Simulation summary

DFT (PBEsol) predicts that barium copper oxide (BaCuO2) [Cmcm] has a formation energy of -1.7 eV/atom.
r2SCAN meta-GGA predicts that Ta3W2Rh [P4/mmm] has a lattice constant a of 3.221 Å, a lattice constant c of 9.573 Å, a density of 16.95 g/cm³, a mean distance to the nearest neighbour of 2.767 Å and a mean distance from Rh to its 14 nearest neighbours of 2.962 Å.
SevenNet-0 (machine-learned potential) gives hafnium germanide (HfGe2) [P6222] (remark: without LO-TO splitting) a highest zone-center phonon of 180 cm-1.
PBEsol+DMFT predicts that the Pd-Au-Zn compound PdAu2Zn [I-4m2] has a largest lasting moment of a d shell in the paramagnet of 0.011 μB, a largest instantaneous moment of a d shell of 0.584 μB and a mass enhancement of the quasiparticles of 1.006.
DFT (PBEsol) gives Ge4Si3Sn [P3m1] (P = 1 GPa) (remark: without LO-TO splitting) a highest zone-center phonon of 455 cm-1.
EAM (force field) gives the Ta-Ni-Cu compound TaNi2Cu [I-4m2] a bulk modulus of 198 GPa.
DFT (PBEsol) gives strontium gold antimonide (SrAuSb) [P-6m2] (-0.8% uniaxial deformation along [11-20]) a volume of 27 Å³/atom. In the lab, unstrained SrAuSb (P63/mmc) shows a volume of 27.40 Å³/atom (diffraction).
AM05 gives the Ti-Pd-Ni-Ga compound TiPdNiGa [F-43m] (cell parameters taken from TiPdNiAl) a magnetic moment of 0.0 μB/atom.
PET-MAD-S 1.6 (machine-learned potential) gives As3Ba2In2PSr [Cm] a transverse speed of sound in a polycrystal of 2.025 km/s and an elastic Debye temperature of 216.3 K.
HSE06 hybrid DFT gives zirconium ruthenium iridium silicide (ZrRuIrSi2) [I-4m2] a lowest optical phonon at the zone centre (negative if imaginary) of 95.20 cm⁻¹.
r²SCANh predicts that CdP2 [I4122] has a computed band gap of 1.5 eV. As measured, CdP2 (phase not stated) has a band gap of 2.02 eV.
vdW-DF-cx gives 1T-S2Ta a density of states within about 0.2 eV of the Fermi level of 0.469 states/eV per atom and a mean Fermi velocity of 5.560 10⁵ m/s.
HISS gives Hg3MgSeTe3 [R3m] (-1.6% isotropic strain within the (0001) plane) a computed band gap of 0.5 eV.
HSE06 hybrid DFT predicts that strontium titanium antimonide (SrTiSb) [I4/mmm] (+1% isotropic strain within the (110) plane) has a lowest optical phonon at the zone centre (negative if imaginary) of 80.52 cm⁻¹.
AM05 predicts that tetragonal LaO4V [I41/amd] has a formation energy of -3.1 eV/atom.
PET-MAD-S 1.6 (machine-learned potential) gives CsAuF6 [R-3m] (+1% biaxial strain in the (0001) plane, other dimensions held) an energy relative to the unstrained cell of 0.431 meV/atom and a mean in-plane stress, positive in tension of 0.357 GPa.